Mg2Ni3P [P63/mmc], (10-10) surface, 8.5 Å film | BEEF-vdW | density of states N(E) averaged over approximately EF ± 0.2 eV 0.603 states/eV per atom
SrPd2InSn, thin (100)-oriented layer, ~9 Å thick, indexed on the ordered crystal's axes | r²SCAN | vacuum work function 3.81 eV
Y2AgNi3Ge4 [C222], Hf_Y center, substituted fraction x = 1/6 | r²SCAN | density of states N(E) averaged over approximately EF ± 0.4 eV 0.427 states/eV per atom
Y3Sc4N7 [R-3m], neutral Sc_Y center (site 2 of 2), 42 atoms per supercell | SCAN0 | computed maximum gap around the Fermi energy 1.854 eV | computed energy separation between the highest filled and lowest empty states 1.854 eV
shandite-type Co3Sn2Se2, neutral Co_Se center, 28 atoms per supercell | DFT-LDA (remark: doubtful) | total spin magnetic moment of the cell 6.067 μB
Ti5GeSb2(101) surface [I4/mcm], 6.9 Å slab | r²SCAN+D3(BJ)-ATM | density of states N(E) averaged over approximately EF ± 0.2 eV 1.124 states/eV per atom
Mn2NbGe [Ama2] | PET-OMat-S (machine-learned potential) | V/N 13.8 Å3/atom
V2W5Mo5 [C2/m], neutral Mo vacancy (site 3 of 3), 36-atom cell, from the pure elements | PET-MAD-S 1.6 (machine-learned potential) | defect formation enthalpy ΔHf 3.26 eV
Cd2Hg2ZnTe5 [I-4m2] | r²SCAN | formation energy -0.41 eV/atom
Ca3Ir2Ga [R-3c], Ge substituting for Ga, 1 in 4 | r²SCAN | a-axis lattice constant 8.407 angstrom | c 14.49 angstrom | mean dopant–neighbour distance over the 2 closest atoms 2.343 angstrom | relative change in volume per atom 0.145 %
zinc diphosphide [Pna21] | HSE | computed Eg 2.22 eV; vs experiment: ZnP2 (P43212): band gap 2.1 eV (single crystal, indirect gap)
LaNiAuSn2 [Cmme], Bi_Sn center (5-fold site), substituted fraction x = 1/12 | r²SCAN+SOC (remark: doubtful: it includes the strain energy of another functional's geometry) | substitutional energy 0.52 eV